DFT results

BEEF-vdW run on stibnite Sb2S3 in Pnma finished: elastic modulus C33 = 27.4 GPa, elastic modulus C44 = 21.3 GPa, elastic modulus C66 = 2.8 GPa
LDA run on CdSb in Pbca finished: elastic modulus C33 = 82.8 GPa, elastic modulus C44 = 14.1 GPa, elastic modulus C66 = 23.1 GPa
BEEF-vdW run on NaCl-type YbTe finished: elastic modulus C33 = 83.9 GPa, elastic modulus C44 = 18.8 GPa, elastic modulus C66 = 18.8 GPa
LAK run on cubic Mg₂Ge finished: elastic modulus C33 = 122 GPa, elastic modulus C44 = 50.9 GPa, elastic modulus C66 = 50.9 GPa; vs measured: C44 47 GPa (single crystal, 298 K, adiabatic)
HSE06 run on FeSiO₃ orthopyroxene finished: elastic modulus C33 = 121 GPa, elastic modulus C44 = 46.5 GPa, elastic modulus C66 = 56.2 GPa
B3LYP run on alpha-La finished: elastic modulus C33 = 50.1 GPa, elastic modulus C44 = 12.4 GPa, elastic modulus C66 = 13.5 GPa
rev-vdW-DF2 run on Sn₄Ni₃ in C2/m finished: elastic modulus C33 = 167 GPa, elastic modulus C44 = 61.9 GPa, elastic modulus C66 = 47.6 GPa
PBEsol run on rock-salt NaCl in Fm-3m finished: elastic modulus C33 = 54.9 GPa, elastic modulus C44 = 12.1 GPa, elastic modulus C66 = 12.1 GPa; vs measured: C44 12.6 GPa (single crystal, 298 K, adiabatic), C66 12.8 GPa (single crystal)
HSE06+D3 run on orthorhombic PbCsBr₃ finished: elastic modulus C33 = 18.2 GPa, elastic modulus C44 = 6.2 GPa, elastic modulus C66 = 7.6 GPa
vdW-DF-cx run on PbBi2S4 in Pnma finished: elastic modulus C33 = 89.6 GPa, elastic modulus C44 = 39.1 GPa, elastic modulus C66 = 27.8 GPa
r2SCAN run on Nb in Im-3m finished: elastic modulus C33 = 251 GPa, elastic modulus C44 = 11.0 GPa, elastic modulus C66 = 11.0 GPa; vs measured: C44 28.73 GPa (bcc, single crystal, 300 K)
r2SCAN+D3 run on Zn₂Ca in Imma finished: elastic modulus C33 = 78.0 GPa, elastic modulus C44 = 25.1 GPa, elastic modulus C66 = 19.3 GPa
RPBE run on L12 AuCu₃ in Pm-3m finished: elastic modulus C33 = 156 GPa, elastic modulus C44 = 59.1 GPa, elastic modulus C66 = 59.1 GPa; vs measured: C44 66.3 GPa (single crystal)
r2SCAN run on CsCl-type CsI finished: elastic modulus C33 = 24.2 GPa, elastic modulus C44 = 6.6 GPa, elastic modulus C66 = 6.6 GPa; vs measured: C44 6.2 GPa (cesium chloride, single crystal)
vdW-DF-cx run on WB4 in P63/mmc finished: elastic modulus C33 = 973 GPa, elastic modulus C44 = 160 GPa, elastic modulus C66 = 217 GPa
vdW-DF3-opt2 run on zinc-blende CdSe in F-43m finished: elastic modulus C33 = 59.4 GPa, elastic modulus C44 = 20.9 GPa, elastic modulus C66 = 20.9 GPa
PBE+D3 run on hcp Tb in P6₃/mmc finished: elastic modulus C33 = 85.9 GPa, elastic modulus C44 = 22.4 GPa, elastic modulus C66 = 25.6 GPa; vs measured: C33 74.39 GPa (α, close-packed hexagonal, single crystal, 300 K), C44 21.6 GPa (295 K, measured values compiled by Hearmon)
r2SCAN0 run on Bi₄Ge₃O₁₂ in I-43d finished: elastic modulus C33 = 123 GPa, elastic modulus C44 = 47.0 GPa, elastic modulus C66 = 47.0 GPa; vs measured: C44 43.6 GPa (single crystal, 298 K)
PBE+D3 run on alpha-SnSe finished: elastic modulus C33 = 44.1 GPa, elastic modulus C44 = 43.7 GPa, elastic modulus C66 = 17.3 GPa
r2SCAN run on ceria (CeO₂) in Fm-3m finished: elastic modulus C33 = 364 GPa, elastic modulus C44 = 55.2 GPa, elastic modulus C66 = 55.2 GPa; vs measured: C44 60 GPa (Brillouin scattering)
HSEsol run on orthorhombic OsB₂ in Pmmn finished: elastic modulus C33 = 853 GPa, elastic modulus C44 = 224 GPa, elastic modulus C66 = 217 GPa
r2SCAN+D3 run on Li in Im-3m finished: elastic modulus C33 = 15.0 GPa, elastic modulus C44 = 11.5 GPa, elastic modulus C66 = 11.5 GPa; vs measured: C44 8.78 GPa (bcc, single crystal, 298 K)
HSE06+D3 run on MAX-phase GaTi₂N finished: elastic modulus C33 = 356 GPa, elastic modulus C44 = 152 GPa, elastic modulus C66 = 146 GPa
BEEF-vdW run on pyrite FeS2 in Pa-3 finished: elastic modulus C33 = 367 GPa, elastic modulus C44 = 106 GPa, elastic modulus C66 = 106 GPa; vs measured: C44 105.4 GPa (pyrite, single crystal, 298 K)
revTPSS run on cubic CaRbF₃ finished: elastic modulus C33 = 106 GPa, elastic modulus C44 = 19.8 GPa, elastic modulus C66 = 19.8 GPa
LDA run on B2 NiTi finished: elastic modulus C33 = 201 GPa, elastic modulus C44 = 52.2 GPa, elastic modulus C66 = 52.2 GPa; vs measured: C44 40 GPa (B2)
r2SCAN0 run on Fe₂Ca₃Si₃O₁₂ in Ia-3d finished: elastic modulus C33 = 306 GPa, elastic modulus C44 = 88.3 GPa, elastic modulus C66 = 88.3 GPa; vs measured: C44 85 GPa (andradite, garnet, single crystal, 298 K, 96 mol% andradite)
vdW-DF-cx run on wurtzite GaN in P6₃mc finished: elastic modulus C33 = 373 GPa, elastic modulus C44 = 89.3 GPa, elastic modulus C66 = 106 GPa; vs measured: C33 398 GPa (wurtzite), C44 101 GPa (wurtzite), C66 123 GPa (give or take 10)
rVV10 run on α-WB finished: elastic modulus C33 = 551 GPa, elastic modulus C44 = 225 GPa, elastic modulus C66 = 251 GPa
HSE06+D3 run on SrGeO₃ in Pm-3m finished: elastic modulus C33 = 362 GPa, elastic modulus C44 = 170 GPa, elastic modulus C66 = 170 GPa
r2SCANh run on TlSe-type InTlSe₂ finished: elastic modulus C33 = 82.9 GPa, elastic modulus C44 = 11.8 GPa, elastic modulus C66 = 11.2 GPa; vs measured: C33 83.54 GPa (single crystal, ultrasonic pulse-echo overlap), C44 11.88 GPa (single crystal, ultrasonic pulse-echo overlap), C66 11.24 GPa (single crystal, ultrasonic pulse-echo overlap)
B3LYP run on CeVO4 in I41/amd finished: elastic modulus C33 = 289 GPa, elastic modulus C44 = 39.7 GPa, elastic modulus C66 = 10.5 GPa